Calculated properties

We ran HSE06@PBE on ordered Sn0.625Ge0.375O [#8] and found that its calculated band gap is 1.41 eV.
We ran PBE+U on AgNiGe2O6 [#15] and found that its length of lattice vector a is 10.14 angstrom, its lattice parameter b is 9.250 angstrom, its cell length c is 5.452 angstrom and its conventional unit-cell parameter β is 106.4 deg.
When an ultrathin sheet of aluminium iodide is calculated with r2SCAN meta-GGA, the electron affinity is 3.59 eV.
We ran DFT (PBE) on Al5C3N [#194] (+2% uniaxial strain parallel to [0001]) and found that its calculated band gap is 1.36 eV. When unstrained Al5C3N (alloy, P63/mmc) is measured, the band gap is 2.2 eV.
When Ba2RuNbO6 [#123] (pressurized to 1.5 GPa) is calculated with r2SCAN meta-GGA, the mean density of states in a window of roughly ±0.2 eV centred on EF is 0.113 states/eV per atom, the degree of spin polarisation around EF is -93.66 % and the maximum site-projected spin moment is 0.602 Bohr magnetons.
We ran PET-MAD-S 1.6 (machine-learned potential) on LaZr3Si4 [#6] (remark: without LO-TO splitting) and found that its ω_max(Γ) is 357 1/cm.
When FeCoPd2 [#47] is calculated with DFT (PBEsol), the V/N is 12.9 Å³ per atom.
We ran DFT-LDA on FeRhPtAl [#47] (+3% uniaxial strain parallel to [010]) and found that its magnetic moment per atom is 0.93 μB/atom.
When Fe2Ga [#65] (pressurized to 9 GPa) is calculated with MACE-MPA-0 (machine-learned potential), the V/N is 12.3 Å³ per atom.
When ordered Ga0.5Al0.5BN2 [#8] (under biaxial strain of -2% in the (100) plane) is calculated with r²SCAN+D3(BJ), the V/N is 8.0 Å³ per atom.
When chalcopyrite silver aluminium selenide (pressurized to 6 GPa) is calculated with DFT (PBE) (remark: without LO-TO splitting), the ω_max(Γ) is 381 1/cm.
When a sheet of SnZrF6 (-1% biaxial strain in its plane) is calculated with HSE06@PBE, the calculated band gap is 6.43 eV.
When t-zirconium dioxide (under biaxial strain of -2.4% in the (110) plane) is calculated with MACE-MPA-0 (machine-learned potential), the elastic strain energy is 17.71 meV atom⁻¹ and the average in-plane stress (σxx + σyy)/2 (tensile > 0) is -10.67 GPa.
When NbMo [#35] (under biaxial strain of -0.5% in the (001) plane) is calculated with DFT (PBEsol), the mean density of states in a window of roughly ±0.2 eV centred on EF is 0.634 states/eV per atom, the elastic strain energy is 0.927 meV atom⁻¹ and the average in-plane stress (σxx + σyy)/2 (tensile > 0) is -1.683 GPa.
When w-boron nitride (-3% uniaxial strain parallel to [0001]) is calculated with DFT-LDA, the mean transverse strain ε_trans is 0.196 %.
We ran revPBE on Ba5Ge3H [#140] (remark: doubtful) and found that its mean density of states in a window of roughly ±0.4 eV centred on EF is 0.477 states/eV per atom.
When WO3 [Cmcm] is calculated with r²SCAN+D3(BJ) (remark: doubtful), the mean nearest-neighbour (NN) spacing is 1.802 angstrom.
We ran PET-OMat-S (machine-learned potential) on HfZrTi2O8 [Pmmm] (-1% biaxial strain in the (001) plane) and found that its V/N is 11.7 Å³ per atom.
When In3AlP3As [P3m1] is calculated with DFT (PBEsol) (remark: without LO-TO splitting), the ω_max(Γ) is 417 1/cm.
When a sheet of ReWTe3S is calculated with r2SCAN meta-GGA, the E_vac − EF is 4.68 eV.
We ran DFT (PBEsol) on Ga2AlBi3 [I-4m2] and found that its ΔHf is 0.07 eV per atom.
When TaNbN2 [Imm2] is calculated with MACE-MPA-0+D3(BJ) (machine-learned potential), the B0 is 385 GPa.
We ran GW (G₀W₀@LDA) on rubidium telluride [#194] and found that its calculated band gap is 2.75 eV. As measured, Rb2Te (phase not stated) has a band gap of 3.3 eV.
We ran Stillinger-Weber (force field) on Cd4S2SeTe [P3m1] (+3.6% shear strain between [0001] and [1-100]) and found that its elastic strain energy is 3.241 meV atom⁻¹ and its shear stress component is 1.040 GPa.
We ran r²SCAN+D3(BJ) on Li4CaCdSn2 [#166] and found that its V/N is 19.4 Å³ per atom.
We ran vdW-DF-cx on Fe3Ni4Hg [Pmmm] (+0.8% biaxial strain in the (001) plane) and found that its magnetic moment per atom is 1.29 μB/atom.
When calcite-type cadmium carbonate is calculated with DFT (PBE), the volumetric mass density is 4.746 g/cm^3, the mean nearest-neighbour (NN) spacing is 1.507 angstrom, the length of lattice vector a is 5.013 angstrom, the cell length c is 16.63 angstrom and the average Cd-site bond length (6 nearest neighbors) is 2.339 angstrom. In experiments on it, the density is 5.03 g/cm³ (otavite, calculated from X-ray cell) and a = 4.92, c = 16.298 Å (calcite type (otavite), 299 K, X-ray diffraction).
When carbon dioxide [#227] is calculated with revPBE, the V/N is 10.8 Å³ per atom. In experiments on CO2 (Pa-3), the volume is 14.82 Å³/atom (150 K, diffraction).
We ran DFT (PBE) on ordered HgS0.75Te0.25 [#121] and found that its calculated band gap is 0.00 eV.
We ran HSE06 hybrid DFT on GeSn5N8 [Pm] and found that its calculated band gap is 1.32 eV.
When ordered InGa0.5Al0.5O3 [#8] (uniaxial strain ∥ [010]: +2.25%, transverse dimensions constant) is calculated with DFT-LDA, the mean nearest-neighbour (NN) spacing is 1.915 angstrom, the shortest O–neighbor distance in the first coordination shell is 1.815 angstrom and the maximum first-shell bond length around oxygen is 2.170 angstrom.
When cubic BaFeO3 [#221] is calculated with r2SCAN meta-GGA, the mean density of states in a window of roughly ±0.2 eV centred on EF is 0.146 states/eV per atom, the degree of spin polarisation around EF is 42.28 % and the maximum site-projected spin moment is 3.393 Bohr magnetons.